DFT results

Compound	Space group	System	Theory	Remark	Result	measured
TiPt3Si4	#6	at p = 6 GPa	DFT (PBE)	-	longest distance from Pt to its first shell of neighbours 3.009 Å; change in volume -3.533 %	-
WSSe	#156	-	PBE+D3(BJ)	-	calculated band gap 0.54 eV	WSSe (P3m1): optical gap 1.9 eV (film, 1 layer, 0 K, photoluminescence)
SbAuS3	C2/c	-	DFT (PBE)	-	volume 23.6 Å³/atom	-
Na2TaNbO6	#146	-	DFT (PBE)	-	volume 12.3 Å³/atom	-
CdI2	-	2D sheet	r²SCAN+D3(BJ)	-	ionization energy 6.65 eV	-
BaTaO3	Pm-3m	-	DFT (PBEsol)	-	density 9.003 g/cm³; mean distance to the nearest neighbour 2.205 Å; lattice constant a 4.073 Å; mean distance from the Ta site to its 6 nearest neighbours 2.036 Å	-
Al3Ni2	#166	+2% isotropic strain within the (11-20) plane	DFT (PBEsol)	-	lattice constant c 31.32 Å; density 4.828 g/cm³; mean distance to the nearest neighbour 2.480 Å; shortest distance from Al to its first shell of neighbours 2.426 Å; longest distance from Al to its first shell of neighbours 2.924 Å; strain normal to the (11-20) plane -1.731 %	unstrained Al3Ni2 (hexagonal, P-3m1): density 4.76 g/cm³
tetragonal ZrO2	-	-	rigid-ion Morse (force field)	doubtful	longitudinal speed of sound in a polycrystal 9.152 km/s; transverse speed of sound in a polycrystal 5.111 km/s; elastic Debye temperature 761.5 K	ZrO2 (phase not stated): longitudinal speed of sound 7020 m/s (ceramic, sample density 5.70 g/cm3), transverse speed of sound 3660 m/s, or 3.66 km/s (ceramic, sample density 5.70 g/cm3)
In2Ga6Te3Se5	#156	-	DFT-LDA	doubtful: the gap is so narrow that the bands may be inverted	mean electron mass 0.07 m_e	-
ordered Ga0.5Al0.5Sb	#160	-	PET-OMAD-S (machine-learned potential)	-	energy relative to the P-4m2 order -1.014 meV/atom	-
LaY5Al2O12	#8	-	HSE06@PBE	-	calculated smallest direct gap 6.265 eV	-
Sc2InGaO6	#1	P1-type order, 57% pairs of dissimilar atoms	vdW-DF-cx	doubtful: it includes the strain energy of another functional's geometry	energy of formation -2.72 eV/atom	-